Computed values

| Compound | Space group | System | Theory | Remark | Computed E$_g$ [eV] | measured |
|---|---|---|---|---|---|---|
| Sc$_2$Co$_2$Zn | Immm | (100) face, 5.9 Å thick film | PBEsol | - | 0.00 | - |
| Nb3CoSb | P21/m | - | LDA | - | 0.00 | - |
| Nb2SnTe6 | C2/m | - | optB86b-vdW | - | 0.00 | - |
| TbTaO4 | C2/c | (010) surface, 5.5 Å film | PBEsol | doubtful | 0.23 | bulk TbTaO4 (C2/c): band gap 4.0 eV (optical transmittance) |
| Y$_4$CoPd | C2/c | (001) face, 5.1 Å thick film | HSE06 | - | 0.00 | - |
| In$_2$B$_2$As$_3$Sb | Cm | (010) face, 3.7 Å thick film | HSEsol | - | 1.52 | - |
| CaMg$_2$AsSb | P3m1 | (11$\bar{2}$0) face, 13.5 Å thick film | MS-PBEl | - | 1.47 | - |
| C54 titanium digermanide | - | (010) face, 10.7 Å thick film | PBEsol | - | 0.00 | bulk TiGe2 (Fddd): band gap 0 eV (metallic, no gap) |
| ScInN$_2$ | Pmc2$_1$ | (010) face, 12.2 Å thick film | HISS | - | 2.68 | - |
| LaIrGa$_3$ | I4mm | - | SCAN+rVV10 | - | 0.00 | - |
| Sr4HgPb2 | R-3m | (11-20) surface, 8.5 Å film | HSE06 | - | 0.16 | - |
| MgHfPtPd | F-43m | - | OFR2 | - | 0.00 | - |
| VPt$_2$S$_4$Te$_2$ | C2/m | 2D sheet, layer count 1 | rVV10 | - | 0.00 | - |
| Sr$_2$SbBr | R$\bar{3}$m | (11$\bar{2}$0) face, 4.7 Å thick film | HSE12 | - | 1.90 | - |
| IrRhNi2Al4 | - | (11-20) film, about 8 Å thick ({110} on the underlying cubic axes) | r²SCAN | - | 0.00 | - |
| DyTiGe | - | (001) film, about 8 Å thick, with Lu for the outermost Dy | r²SCAN | - | 0.00 | - |
| LaYbSe$_2$S | Cmc2$_1$ | - | HSE06 | 4f levels left out | 1.33 | - |
| Ge$_2$Sb$_2$SeTe$_4$ | Cm | (010) face, 8.9 Å thick film | HSEsol | - | 0.47 | Ge2Sb2SeTe4 (alloy, R-3m): band gap 0.59 eV (film, FTIR reflectance and ellipsometry) |
| AgCu$_3$Au$_4$Sn$_4$ | C2/m | (010) face, 19.6 Å thick film | HISS | - | 0.00 | - |
| CrAsTe | P2$_1$3 | (001) face, 12.5 Å thick film | HSE06 | - | 0.75 | - |
| ScHfTi$_2$Sb$_2$ | I4mm | (100) face, 3.9 Å thick film | TM | - | 0.00 | - |
| CsY$_2$TlSe$_4$ | P$\bar{6}$m2 | (11$\bar{2}$0) face, 8.3 Å thick film | HSEsol | - | 2.78 | - |
| MgCd$_3$HgSeTe$_4$ | Cm | - | PBEsol | - | 0.45 | - |
| r-TiAl$_2$ | - | (001) face, 12.1 Å thick film | PBEsol | - | 0.00 | - |